First-principles data

We ran r²SCAN on ordered Mg$_{0.5}$Cd$_{0.5}$SnBi$_{2}$ [#82] and found that its ρ is 6.612 g cm⁻³, its avg. NN distance r$_{NN}$ is 2.900 angstrom, its unit-cell parameter a is 6.749 angstrom, its unit-cell parameter c is 13.34 angstrom and its mean distance d$_{avg}$ of the 4 nearest atoms from the Bi site is 2.911 angstrom.
When InLiPdRu [#216] is calculated with GGA-PBEsol, the lowest zone-centre optic mode frequency (negative when imaginary) is 151.3 cm^-1.
We ran B3PW91 on Be$_{3}$HgTe$_{4}$ [#215] (+3% (110) biaxial strain) and found that its computed band gap is 1.96 eV.
When Pb3SnTe4 [C2/m] is calculated with r²SCAN, the computed band gap is 0.78 eV.
We ran r²SCAN on Cl$_{5}$FFr$_{2}$GaNa [#107] ([110], [001] shear strain component = +3.6%) and found that its avg. NN distance r$_{NN}$ is 2.515 angstrom, its shortest Na–neighbor distance in the first coordination shell is 2.380 angstrom and its d$_{max}$ from Na to its first coordination shell is 2.380 angstrom.
We ran r²SCAN on AuO$_{5}$PZr [#15] (remark: doubtful) and found that its harmonic mean of the directional hole effective masses is 3.065 mₑ.
When Ag$_{3}$GeY [#99] is calculated with PET-MAD-S 1.6 (machine-learned potential), the elastic constant C$_{44}$ is 34.13 GPa and the VRH Poisson's ratio is 0.319.
When MnO$_{6}$Sn$_{2}$Zn [#146] is calculated with LDA, the net magnetic moment μ is 0.50 Bohr magnetons per atom.
When Heusler MnRh$_{2}$Sn is calculated with HSE06 (remark: without LO-TO splitting), the ω$_{max}$(Γ) is 220 cm^-1.
We ran r²SCAN on NaScAg$_{2}$Cl$_{6}$ [R3] (ε$_{biax}$ = +0.75% in the (0001) plane) and found that its unit-cell parameter a is 6.821 angstrom, its unit-cell parameter c is 17.91 angstrom, its ρ is 3.426 g cm⁻³, its avg. NN distance r$_{NN}$ is 2.557 angstrom, its shortest Ag–neighbor distance in the first coordination shell is 2.638 angstrom and its d$_{max}$ from Ag to its first coordination shell is 2.975 angstrom.
We ran PET-OMat-S (machine-learned potential) on As$_{4}$CaIn$_{2}$Sr$_{2}$ [#12] and found that its V/N is 29.9 Å3/atom.
When Mg$_{3}$Mn$_{3}$Se$_{4}$Te$_{2}$ [#156] (+3% biaxial strain in (0001), no Poisson relaxation) is calculated with LDA (remark: not the ground state), the computed band gap is 0.21 eV.
When RbCdClBr2 [P21/m] (+0.75% biaxial strain in the (001) plane) is calculated with LDA, the strain energy is 0.348 meV/atom and the direction-averaged in-plane stress σ$_{ip}$ (positive for tension) is 0.238 GPa.
When In2PbBr2I2 [C2/m] is calculated with HLE17, the computed band gap is 2.34 eV.
We ran PET-MAD-S 1.6 (machine-learned potential) on CaCd2ZnTe4 [I-4] and found that its bulk elastic modulus is 38 GPa.
When HfMgO$_{5}$Si [#9] is calculated with MACE-MPA-0 (machine-learned potential), the lowest zone-centre optic mode frequency (negative when imaginary) is 96.92 cm^-1.
We ran r2SCAN+D3(BJ) on BrCl$_{2}$I$_{6}$Sc$_{3}$ [#8] and found that its ρ is 3.440 g cm⁻³, its avg. NN distance r$_{NN}$ is 2.526 angstrom, its unit-cell parameter a is 13.82 angstrom, its cell length b is 13.22 angstrom, its unit-cell parameter c is 6.114 angstrom and its β (conventional cell) is 115.2 °.
When HfO$_{4}$Pb [#113] is calculated with r²SCAN, the lowest zone-centre optic mode frequency (negative when imaginary) is 77.02 cm^-1, the Tr(κ$_{L}$)/3 at room temperature is 16.17 W/mK, the lattice thermal conductivity κ$_{⊥}$ (normal to c) at room temperature is 15.69 W/mK, the c-axis κ$_{lat}$ at room temperature is 17.14 W/mK and the direction-averaged lattice contribution to the thermal conductivity at room temperature with every element isotopically pure is 16.23 W/mK.
We ran r²SCAN on Cu$_{4}$Te$_{4}$Ti [#121] (-0.75% uniaxial strain parallel to [110]) and found that its average Poisson strain is 0.190 %.
We ran r²SCAN on MgCuZnCdSe4 [I-4] and found that its ρ is 4.944 g cm⁻³, its avg. NN distance r$_{NN}$ is 2.459 angstrom, its unit-cell parameter a is 5.823 angstrom, its unit-cell parameter c is 11.52 angstrom, its mean bond length at the Zn site for 4-fold coordination is 2.449 angstrom and its mean bond length at the Cd site for 4-fold coordination is 2.638 angstrom.
When AlCu$_{3}$Ni$_{2}$O$_{6}$ [#12] is calculated with PBEsol+U, the net magnetic moment μ is 0.17 Bohr magnetons per atom.
We ran WC on Mg2Pt4Ag2B [I4/mmm] and found that its density of electronic states g(E) within roughly 0.2 eV on either side of the Fermi level is 0.247 states/eV per atom.
We ran GGA-PBEsol on Bi$_{2}$Li$_{9}$Sb [#71] and found that its mean bond length at the Bi site for 8-fold coordination is 2.871 angstrom.
When CoInIrTi [#216] is calculated with OFR2, the density of electronic states g(E) within roughly 0.2 eV on either side of the Fermi level is 0.363 states/eV per atom, the ⟨v$_{F}$⟩ is 3.860 10⁵ m/s, the spin polarization ratio near the Fermi energy is 86.54 % and the largest local magnetic moment (spin contribution) is 1.156 μB.
When V3GaO8 [Cm] is calculated with mBEEF, the net magnetic moment μ is 0.17 Bohr magnetons per atom.
We ran TM on SrO [P63/mmc] (started as wurtzite) and found that its V/N is 20.4 Å3/atom. Measurements on SrO (Fm-3m) find a volume of 14.99 Å³/atom (diffraction).
When Ge$_{2}$HfO$_{8}$Pb [#65] is calculated with GGA-PBEsol, the harmonic mean of the directional hole effective masses is 1.569 mₑ, the G$_{VRH}$ is 94.86 GPa, the VRH-averaged elastic modulus E is 246.3 GPa, the VRH Poisson's ratio is 0.298 and the longitudinal sound velocity v$_{l}$ (polycrystalline) is 6.392 km s⁻¹.
When Cu$_{2}$Ni [#139] (uniaxial ε_[110] = -2.4%, ε$_{⊥}$ = 0) is calculated with PET-OMAD-S (machine-learned potential), the lowest zone-centre optic mode frequency (negative when imaginary) is 156.6 cm^-1.
When ordered In$_{0.75}$Al$_{0.25}$As$_{0.5}$P$_{0.5}$ [#35] is calculated with HISS+SOC, the computed band gap is 1.83 eV.
We ran HSE06 on ordered PbSe$_{0.5}$S$_{0.25}$Te$_{0.25}$ [#8] (uniaxial ε_[001] = +2%, ε$_{⊥}$ = 0) and found that its avg. NN distance r$_{NN}$ is 2.971 angstrom, its shortest S–neighbor distance in the first coordination shell is 2.838 angstrom and its d$_{max}$ from S to its first coordination shell is 3.215 angstrom.
We ran SevenNet-0 (machine-learned potential) on Br$_{2}$I$_{2}$K$_{2}$Mg [#139] and found that its G$_{VRH}$ is 4.71 GPa, its VRH-averaged elastic modulus E is 12.99 GPa, its elastic constant C$_{11}$ is 31.17 GPa, its elastic constant C$_{12}$ is 12.32 GPa, its elastic constant C$_{13}$ is 11.31 GPa and its elastic constant C$_{33}$ is 28.04 GPa.
When Sc2S2Se [Immm] (+2% uniaxial strain along [001], other dimensions held) is calculated with r²SCAN, the strain energy is 2.048 meV/atom and the axial stress under uniaxial loading (tensile positive) is 1.594 GPa.